DFT (r2SCAN) run on HgSiSbAs (space group I2₁2₁2₁, No. 24) finished: atomic volume = 27.2 Å^3/atom
DFT-PBEsol run on NbMo (space group Pm3̄m, No. 221), uniaxial strain ε = -3% along [110] finished: atomic volume = 16.1 Å^3/atom
GFN1-xTB (tight binding) run on Ga₄NP₃ (space group P3m1, No. 156), uniaxial strain ε = +2% along [11̄00] finished: atomic volume = 20.5 Å^3/atom
rVV10 run on C₂₄H₁₈N₆ (space group P1̄, No. 2), under 0.5 GPa pressure finished: atomic volume = 9.4 Å^3/atom; vs observed: C24H18N6 (P-1) at ambient pressure: volume = 10.20 Å³/atom (298 K, diffraction)
r2SCAN+D3(BJ) run on As₄SeO₇ (space group P1̄, No. 2) finished: atomic volume = 16.9 Å^3/atom
DFT (r2SCAN) run on La₅SbBi₄ (space group I4/m, No. 87), uniaxial strain ε = +1% along [001] finished: mean transverse normal strain = -0.110 %
DFT (r2SCAN) run on ilmenite zinc metastannate, uniaxial strain ε = -2% along [0001] finished: CBM effective mass = 0.22 m_e
DFT-PBEsol run on Ba₃Mo₂O₉ (space group R3̄m, No. 166) finished: atomic volume = 13.8 Å^3/atom
r2SCAN+D3(BJ) run on C₁₀H₁₀Cl₂CdN₆O₂ (space group P1̄, No. 2), -1.2% biaxial strain parallel to (001) (remark: doubtful) finished: directionally averaged hole effective mass (harmonic mean) = 2.205 m_e
DFT (r2SCAN) run on Mg₂RuH₆ (space group Fm3̄m, No. 225), uniaxial strain ε = +1% along [111] (remark: doubtful: two programs disagree under PBEsol) finished: directionally averaged hole effective mass (harmonic mean) = 6.965 m_e
r2SCAN+rVV10 run on L12 CrPd₃, -0.8% biaxial strain parallel to (001) finished: net magnetization = 0.00 Bohr magnetons per atom
r2SCAN+D3(BJ) run on VReNbS6 (space group Cm) (remark: doubtful: it includes the strain energy of another functional's geometry) finished: ΔHf = -1.06 eV per atom